Simulation summary

When orthorhombic Ta3NbC4 (space group Pmm2) (+1.5% uniaxial deformation along [001], cell otherwise fixed) is calculated with DFT-PBEsol, the D(E) averaged from about 0.2 eV below to about 0.2 eV above EF is 0.869 states/eV per atom.
When monoclinic CuIn2Al3O8 (space group Cm) (-1.6% (001) biaxial strain) is calculated with DFT-PBE, the length of lattice vector a is 16.82 Å, the b-axis lattice constant is 3.216 Å, the length of lattice vector c is 5.841 Å, the theoretical density is 5.298 g cm⁻³, the average nearest-neighbor distance is 1.892 Å and the minimum first-shell coordination distance d_min of Al is 1.781 Å.
When monoclinic PbCa3O4 (space group C2/m) is calculated with revTPSS, the theoretical band gap Eg is 2.54 eV.
When tetragonal CsPbClI2 (space group P4/mmm) is calculated with MACE-MPA-0 (machine-learned potential), the cell volume per atom is 47.6 Å³/atom.
When GaAl2N3 (space group P3m1) (+1% uniaxial strain along [0001]) is calculated with HSE06@PBE, the theoretical minimum direct band gap is 4.241 eV. Experimentally, GaAl2N3 (alloy, P63mc) has a band gap of 4.87 eV (film, optical transmittance and reflectance).
When hexagonal MoSSe (space group P-6m2) (-2.4% (0001) biaxial strain) is calculated with MACE-MPA-0+D3(BJ) (machine-learned potential), the elastic strain energy is 20.56 meV/atom and the avg. in-plane stress (+ = tension) is -7.565 GPa.
When trigonal Zn2SSe (space group P3m1) ((0001) biaxial strain, ε∥ = +1.5%, ε⊥ = 0) is calculated with DFT (LDA), the theoretical band gap Eg is 1.42 eV.
When wurtzite MgTe (-3% (10-10) biaxial strain) is calculated with r2SCAN+SOC, the effective mass of electrons is 0.19 m₀.
When t-Se (-4.5% uniaxial deformation along [1-100], cell otherwise fixed) is calculated with PBE+D3(BJ), the elastic strain energy is 7.225 meV/atom and the longitudinal stress in uniaxial tension (+) or compression (−) is -2.241 GPa.
When monoclinic HfZrN2 (space group C2/m) (ordered variant in C2/m) is calculated with DFT-r2SCAN, the cell volume per atom is 11.8 Å³/atom.
When TaMo2CN2 (space group Amm2) is calculated with MACE-MPA-0 (machine-learned potential), the isotropic shear modulus μ (Hill approximation) is 160.3 GPa, the Hill-averaged Young's modulus is 424.4 GPa, the Poisson's ratio νH in the Hill approximation is 0.324, the longitudinal sound speed in the polycrystalline material is 7.465 km s⁻¹, the polycrystalline transverse sound velocity is 3.808 km s⁻¹ and the ΘD (elastic) is 583.1 K.
When rhombohedral Ge4S3Se (space group R-3m) is calculated with DFT-r2SCAN (remark: doubtful: it includes the strain energy of another functional's geometry), the E_f is -0.14 eV/atom.
When tetragonal YHfRu2 (space group P4/mmm) is calculated with PET-MAD-S 1.6 (machine-learned potential), the lowest optical phonon frequency at Γ (imaginary shown as negative) is 82.87 1/cm.
We ran DFT-PBE on Ni4FeRu3 (space group R-3m) (at 5 GPa) and found that its length of lattice vector a is 5.141 Å, its length of lattice vector c is 12.57 Å, its theoretical density is 10.28 g cm⁻³, its average nearest-neighbor distance is 2.568 Å, its minimum first-shell coordination distance d_min of Ru is 2.568 Å and its largest Ru–ligand distance in the first coordination shell is 2.570 Å.
We ran DFT-PBE on trigonal PbCdTe2 (space group P3m1) (1.5 GPa) and found that its effective mass of electrons is 0.29 m₀.
When HfZrO4 (space group Pmmn) (-3% biaxial strain in the (001) plane, other dimensions held) is calculated with DFT-PBEsol, the average nearest-neighbor distance is 2.043 Å, the minimum first-shell coordination distance d_min of Hf is 2.037 Å and the largest Hf–ligand distance in the first coordination shell is 2.038 Å.
We ran DFT-PBEsol on WCu (space group P4/mmm) (-3% biaxial strain in the (001) plane) and found that its lowest optical phonon frequency at Γ (imaginary shown as negative) is 150.0 1/cm.
We ran PET-OMat-S (machine-learned potential) on rock-salt TiC (space group Fm-3m) (+1% biaxial strain in the (111) plane) and found that its cell volume per atom is 10.3 Å³/atom. Experimentally, unstrained TiC (Fm-3m) has a volume of 10.13 Å³/atom (diffraction).
We ran DFT-PBE on tetragonal MgNb2Se6 (space group P42/mnm) and found that its cell volume per atom is 24.8 Å³/atom.
When monoclinic CuIn2Sn2 (space group C2/c) is calculated with DFT-PBEsol (remark: doubtful: the k-mesh, or the interpolation on it, may be too coarse), the D(E) averaged from about 0.2 eV below to about 0.2 eV above EF is 0.347 states/eV per atom.
We ran RPBE on monoclinic PbSi2CGe2 (space group Cm) (at the lattice parameters of SnSi2CGe2) (remark: doubtful) and found that its D(E) averaged from about 0.2 eV below to about 0.2 eV above EF is 0.201 states/eV per atom.
We ran DFT-PBEsol on Rb4PBr (space group P-6m2) and found that its theoretical density is 3.441 g cm⁻³, its average nearest-neighbor distance is 3.367 Å, its length of lattice vector a is 5.773 Å, its length of lattice vector c is 7.570 Å and its ⟨d⟩ from the Br site to its 3 NNs is 3.333 Å.
We ran RPBE on orthorhombic PtCu2 (space group Pnnm) (at the lattice parameters of PtGe2) and found that its D(E) averaged from about 0.4 eV below to about 0.4 eV above EF is 0.659 states/eV per atom.
We ran revPBE on rutile SnO2 (space group P42/mnm) (+1.5% uniaxial deformation along [001], cell otherwise fixed) and found that its lowest optical phonon frequency at Γ (imaginary shown as negative) is 77.59 1/cm.
When cubic perovskite PbHfO3 (initial space group: Pm-3m) is calculated with PET-MAD-S 1.6 (machine-learned potential), the cell volume per atom is 14.1 Å³/atom. As measured, PbHfO3 (Pbam) has a volume of 13.97 Å³/atom (diffraction).
When monoclinic In2TeS (space group Cm) is calculated with DFT-PBEsol (remark: doubtful: it includes the strain energy of another functional's geometry), the relative energy vs. Pmn21 ordering is -9.149 meV/atom.
When monoclinic AlGa3N2Sb2 (space group Cm) (3 GPa) is calculated with DFT-PBEsol, the length of lattice vector a is 11.86 Å, the b-axis lattice constant is 3.059 Å, the length of lattice vector c is 8.621 Å, the theoretical density is 6.262 g cm⁻³, the average nearest-neighbor distance is 2.132 Å and the minimum first-shell coordination distance d_min of Al is 1.922 Å.
We ran DFT-PBE on rhombohedral LaGaO3 (space group R-3c) (+1.5% uniaxial strain along [0001], other dimensions held) and found that its theoretical minimum direct band gap is 3.381 eV. Experimentally, unstrained LaGaO3 (Pnma) has a band gap of 4.4 eV.
When rhombohedral Ge7C5 (space group R3) is calculated with GFN1-xTB (tight binding), the lowest optical phonon frequency at Γ (imaginary shown as negative) is 94.00 1/cm.
When tetragonal MgZnSSe (space group P4/mmm) is calculated with DFT-r2SCAN, the E_f is -1.07 eV/atom.
We ran PET-OMat-S (machine-learned potential) on hexagonal AuCu2Sn (space group P-6m2) and found that its elastic constant C11 is 99.11 GPa, its elastic constant C12 is 100.6 GPa, its elastic constant C13 is 75.25 GPa, its elastic constant C33 is 134.6 GPa and its elastic constant C44 is 27.40 GPa.
When orthorhombic NaLiTa2O6 (space group Pmm2) is calculated with LAK (remark: doubtful: it includes the strain energy of another functional's geometry), the E_f is -2.98 eV/atom.